ScSb$_{3}$Se$_{4}$Te$_{2}$ in Pm
functional: HSE06+D3
atomic volume: 28.2 Å^3/atom

SrCaMg$_{2}$Ag$_{4}$ in Pmm2
functional: PBEsol
atomic volume: 23.5 Å^3/atom

MgPbF$_{6}$ in R$\bar{3}$
functional: PET-OMat-S (machine-learned potential)
atomic volume: 15.2 Å^3/atom
experimental value: volume = 13.88 Å³/atom (diffraction)

Hg$_{2}$ZnSe$_{3}$ in P3m1
functional: PBEsol
atomic volume: 26.6 Å^3/atom

ScZr$_{2}$Al$_{3}$ in Imma
functional: PBEsol
atomic volume: 18.8 Å^3/atom

Zr$_{5}$Te$_{4}$ in I4/m
functional: r²SCAN
atomic volume: 25.4 Å^3/atom
experimental value: volume = 24.74 Å³/atom (293 K, diffraction)

CaZn in Pm$\bar{3}$m
functional: PBEsol
atomic volume: 23.5 Å^3/atom

Ti2Si in P63/mmc
functional: r²SCAN
atomic volume: 15.0 Å^3/atom

Al$_{3}$InAsSb$_{3}$ in Cm
functional: r²SCAN
atomic volume: 29.0 Å^3/atom

Al$_{2}$O$_{3}$ in C2/c
functional: LDA
atomic volume: 11.3 Å^3/atom
experimental value: Al2O3 (R-3c): volume = 8.47 Å³/atom (diffraction)

MnFe$_{2}$Ge in Fm$\bar{3}$m
functional: PBEsol
atomic volume: 11.1 Å^3/atom

ordered Mo$_{2}$As$_{2.5}$P$_{0.5}$ in Cm
functional: HSE06
atomic volume: 16.6 Å^3/atom